{"compound": "rock-salt RbH", "space_group": "Fm-3m", "method": "MS2", "calculated min. direct gap [eV]": 3.455, "expt.": "optical gap 4.91 eV (at an unstated temperature, by optical transmission)"}